Simulation summary

Formula	Symmetry	Method	Result	experiment
HoVO4	I41/amd	optB86b-vdW	compression modulus 142 GPa	bulk modulus = 143 GPa (powder, high-pressure X-ray diffraction in argon)
Er₂CdS₄ spinel	-	LAK	heat of formation -1.98 eV atom⁻¹	-
BeAl2O4	Pnma	hybrid DFT (HSE06)	heat of formation -3.08 eV atom⁻¹	formation enthalpy = -2300.8 kJ/mol (chrysoberyl, 298.15 K)
skutterudite CeOs₄P₁₂	-	AM05	elastic stiffness constant C33 368 GPa; elastic stiffness constant C44 122 GPa; elastic stiffness constant C66 122 GPa	-
diopside (CaMgSi2O6)	C2/c	DFT (PBEsol)	V/N 11.0 A^3/atom	volume = 10.97 Å³/atom (diffraction)
akermanite Ca₂MgSi₂O₇	-	BLYP	heat of formation -3.10 eV atom⁻¹	formation enthalpy = -3877.2 kJ/mol (akermanite, 298 K)
euclase (BeAlSiO₄(OH))	-	vdW-DF2	compression modulus 141 GPa	bulk modulus = 159 GPa (euclase, single crystal, isothermal, pressure derivative assumed 4, static compression)
Cs₂MgSn₃Se₈	P2₁2₁2₁	MS2	V/N 35.3 A^3/atom	volume = 33.29 Å³/atom (293 K, diffraction)
orthorhombic SiS₂	-	vdW-DF-cx	V/N 24.3 A^3/atom	volume = 24.96 Å³/atom (diffraction)
Sr(N₃)₂	Fddd	DFT (PBE)	computed minimum direct band gap 3.68 eV	-
skutterudite IrAs₃	-	revPBE+D3	V/N 18.9 A^3/atom	volume = 18.97 Å³/atom (diffraction)
rock-salt PbTe	-	B3LYP	computed band gap 1.75 eV	band gap = 0.29 eV (bulk)
Fe₂B₂O₅	P1̄	LAK	V/N 10.3 A^3/atom	-
rock-salt LaS	-	r²SCAN+D3	lattice constant a 5.859 Å	a = 5.854 Å (cubic)
cubic VO	-	vdW-DF2	computed band gap 0.85 eV	-
Ga2Sn2S5	Pna21	RPBE	heat of formation -0.56 eV atom⁻¹	-